According to rev-vdW-DF2, Mg3GeO4 (space group Cm) (remark: doubtful) has a hole conductivity effective mass (directional harmonic mean) of 2.146 m₀.

According to GGA-PBEsol, As2BaCo2 (space group I4/mmm) ((001)-plane biaxial strain: +3%) has a volume per atom of 19.0 Å³ per atom.

According to PBE+rVV10L, TiSn2S6 (space group P-3m1) (on the lattice of TiSn2Se6) has a calculated energy gap of 0.46 eV.

According to r²SCAN, tungsten(VI) oxide (WO3) (space group P4/nmm) (under biaxial strain of -3% in the (001) plane, other dimensions fixed) (remark: doubtful) has a hole conductivity effective mass (directional harmonic mean) of 1.521 m₀.

As measured, ZnO (P63mc) has a band gap of 3.37 eV (300 K). According to GW (G0W0@PBE), ZnO (space group P63/mmc) has a calculated lowest direct bandgap of 1.819 eV.

At the GGA-PBEsol level, CoCu2Ni2 (space group R-3m) ((0001)-plane biaxial strain: -1.5%) shows a density of states within about 0.2 eV of the Fermi energy of 0.940 states/eV per atom, a spin polarization P close to the Fermi level of -63.48 %, a max. atomic spin moment ms of 1.632 Bohr magnetons, a strain-induced change in total energy of 6.951 meV per atom and an average in-plane stress (σxx + σyy)/2 (tensile > 0) of -7.107 GPa.

Experimentally, SnSe2 (P-3m1) has a volume of 25.74 Å³/atom (diffraction). According to PET-OMAD-S+D3(BJ) (machine-learned potential), tin(IV) selenide (SnSe2) (space group P4_2/mnm) has a volume per atom of 26.4 Å³ per atom.

In the lab, In0.75Ga0.25P (P63mc) shows a band gap of 1.6 eV (nanostructure, 10 K, photoluminescence assigned to band-to-band emission). According to revTPSS, In3GaP4 (space group R3m) has a calculated energy gap of 0.63 eV.